{"formula": "TeSe3O", "sg": "P1", "case": "+2% biaxial (010) strain at constant perpendicular cell length", "xc": "PBEsol", "remark": "without LO-TO splitting", "maximum zone-center phonon frequency (no LO-TO splitting) [cm⁻¹]": 563}
{"formula": "zircon-type YVO4", "case": "+4.5% [001]/[100] shear strain", "xc": "HSE06", "remark": "without LO-TO splitting", "maximum zone-center phonon frequency (no LO-TO splitting) [cm⁻¹]": 942, "experiment": "unstrained YVO4 (I41/amd): highest zone-centre phonon 891 cm⁻¹ (powder, FT-Raman)"}
{"formula": "LaAlWO6", "sg": "P312", "xc": "PET-MAD-S 1.6 (machine-learned potential)", "remark": "without LO-TO splitting", "maximum zone-center phonon frequency (no LO-TO splitting) [cm⁻¹]": 800}
{"formula": "MgCu2SiSeTe3", "sg": "Cm", "xc": "PBEsol", "remark": "without LO-TO splitting", "maximum zone-center phonon frequency (no LO-TO splitting) [cm⁻¹]": 366}
{"formula": "LaAg3Zn2", "sg": "P6/mmm", "xc": "SevenNet-0 (machine-learned potential)", "remark": "without LO-TO splitting", "maximum zone-center phonon frequency (no LO-TO splitting) [cm⁻¹]": 189}
{"formula": "YNiGe", "sg": "P4/nmm", "xc": "MACE-MPA-0 (machine-learned potential)", "remark": "without LO-TO splitting", "maximum zone-center phonon frequency (no LO-TO splitting) [cm⁻¹]": 201}
{"formula": "Mn4AlC", "sg": "I422", "xc": "SevenNet-l3i5 (machine-learned potential)", "remark": "without LO-TO splitting", "maximum zone-center phonon frequency (no LO-TO splitting) [cm⁻¹]": 514}
{"formula": "La2Co2AlSi", "sg": "P4mm", "xc": "HISS", "remark": "without LO-TO splitting", "maximum zone-center phonon frequency (no LO-TO splitting) [cm⁻¹]": 380}
{"formula": "TiSi2C3", "sg": "Pmm2", "xc": "PBEsol", "remark": "without LO-TO splitting", "maximum zone-center phonon frequency (no LO-TO splitting) [cm⁻¹]": 820}
{"formula": "ZrAgGa2", "sg": "P4/mmm", "case": "pressure: 4.5 GPa", "xc": "HSE06", "remark": "without LO-TO splitting", "maximum zone-center phonon frequency (no LO-TO splitting) [cm⁻¹]": 236}
{"formula": "Y2Se3", "sg": "C2/m", "case": "+3% biaxial (001) strain at constant perpendicular cell length", "xc": "r2SCAN", "remark": "without LO-TO splitting", "maximum zone-center phonon frequency (no LO-TO splitting) [cm⁻¹]": 214}
{"formula": "orthorhombic perovskite YInO3", "xc": "PBEsol", "remark": "without LO-TO splitting", "maximum zone-center phonon frequency (no LO-TO splitting) [cm⁻¹]": 613, "experiment": "YInO3 (P63cm): highest zone-centre phonon 611 cm⁻¹ (powder, 295 K, Raman)"}
{"formula": "Cu2HgBrCl2I", "sg": "P1", "case": "+1.6% biaxial strain in the (001) plane", "xc": "PET-OMat-S (machine-learned potential)", "remark": "without LO-TO splitting", "maximum zone-center phonon frequency (no LO-TO splitting) [cm⁻¹]": 222}
{"formula": "Ti2Pt2GeSi", "sg": "R3m", "xc": "SevenNet-l3i5 (machine-learned potential)", "remark": "without LO-TO splitting", "maximum zone-center phonon frequency (no LO-TO splitting) [cm⁻¹]": 288}
{"formula": "ordered Sn0.25Si0.75", "sg": "Imm2", "case": "-1.6% [001] uniaxial strain", "xc": "GFN1-xTB (tight binding)", "remark": "without LO-TO splitting", "maximum zone-center phonon frequency (no LO-TO splitting) [cm⁻¹]": 465}
{"formula": "LaSn", "sg": "Cmcm", "xc": "PBEsol", "remark": "without LO-TO splitting", "maximum zone-center phonon frequency (no LO-TO splitting) [cm⁻¹]": 148}
{"formula": "ordered Cd0.25Hg0.75Te", "sg": "R3m", "xc": "PET-MAD-S 1.6 (machine-learned potential)", "remark": "without LO-TO splitting", "maximum zone-center phonon frequency (no LO-TO splitting) [cm⁻¹]": 146}
{"formula": "Mn2CoAl", "sg": "F-43m", "xc": "PET-OMat-S+D3(BJ) (machine-learned potential)", "remark": "without LO-TO splitting", "maximum zone-center phonon frequency (no LO-TO splitting) [cm⁻¹]": 379}
{"formula": "Zn2LaS3", "sg": "P-3m1", "xc": "r2SCAN", "remark": "without LO-TO splitting", "maximum zone-center phonon frequency (no LO-TO splitting) [cm⁻¹]": 299}
{"formula": "ordered InAs0.5Sb0.5", "sg": "Pmm2", "xc": "PBEsol", "remark": "without LO-TO splitting", "maximum zone-center phonon frequency (no LO-TO splitting) [cm⁻¹]": 212}
{"formula": "BaNiSnGe2", "sg": "I4mm", "xc": "HSE06", "remark": "without LO-TO splitting", "maximum zone-center phonon frequency (no LO-TO splitting) [cm⁻¹]": 197}
{"formula": "TaCu3", "sg": "P4/mmm", "xc": "PBEsol", "remark": "without LO-TO splitting", "maximum zone-center phonon frequency (no LO-TO splitting) [cm⁻¹]": 247}
{"formula": "TiNi5", "sg": "Cmmm", "xc": "r2SCAN", "remark": "without LO-TO splitting", "maximum zone-center phonon frequency (no LO-TO splitting) [cm⁻¹]": 282}
{"formula": "VO2(R)", "case": "pressure: 2.5 GPa", "xc": "HSE06", "remark": "without LO-TO splitting", "maximum zone-center phonon frequency (no LO-TO splitting) [cm⁻¹]": 830, "experiment": "VO2 (low-temperature phase, P21/c) at ambient pressure: highest zone-centre phonon 710 cm⁻¹ (infrared-active, E perpendicular to a_m, infrared spectroscopy)"}